[MACE-MPA-0 (machine-learned potential)] Y2LuFeO (P4/mmm), P = 15 GPa: minimum optical phonon frequency ω_min at the Γ point (imaginary modes negative) = 50.10 cm-1
[r²SCAN] ordered Cd2Sn0.5Ge0.5O4 (C2/m), +1% isotropic strain within the (010) plane: volume = 13 Å3/atom
[GGA-PBEsol] TaSi2C3 (Imm2): volume = 11 Å3/atom
[PET-OMAD-S (machine-learned potential)] PbAg2Se2 (P-3m1): volume = 24 Å3/atom
[r2SCAN+D3(BJ)] Ba4RhAsCl2 (P2/m) (remark: doubtful): directionally averaged hole effective mass (harmonic mean) = 1.276 m0
[BEEF-vdW] PtSe2 (C2/m) (remark: doubtful: it relaxed to a cell whose proportions differ from the given one's by over 8%): volume = 25 Å3/atom; vs expt.: PtSe2 (P-3m1): volume 20.18 Å³/atom (diffraction)
[LDA] ScHOSe (P21/m): calculated band gap = 1.2 eV
[PET-OMat-S (machine-learned potential)] Ti2Mo2Rh (I4/mmm): E_f = -0.5 eV atom⁻¹
[rev-vdW-DF2] FrPbF3 (R3c): calculated band gap = 3.4 eV
[r2SCAN+D3(BJ)] ordered HfSnTe2.5S1.5 (P1) (remark: doubtful: the cell and its end members may not have kept one structure): mixing energy relative to HfSnS4 and HfSnTe4 in the C2/m structure = 14.54 meV/atom
[GGA-PBEsol] ordered K0.5Rb0.5NaCdTe2 (C222): electron effective mass m* = 0.14 m0
[EAM (force field)] B20 PtAl (P2_13), +1.6% isotropic strain within the (111) plane (remark: without LO-TO splitting): highest Γ-point phonon frequency = 306 cm-1
[r²SCAN] LiBaAs (P63/mmc) (remark: doubtful): electron effective mass m* = 0.27 m0
[r²SCAN] Hf2ZrAu3Ag3Zn3 (Imm2): average distance between Zr and its 8 nearest neighbours = 2.851 Å
[r2SCANh] ordered In0.4Al0.6As0.4Sb0.6 (R3m), -1.5% isotropic strain within the (0001) plane: calculated minimum direct band gap = 1.140 eV
[PET-OMAD-S (machine-learned potential)] Mo3C2P (R32): compression modulus = 292 GPa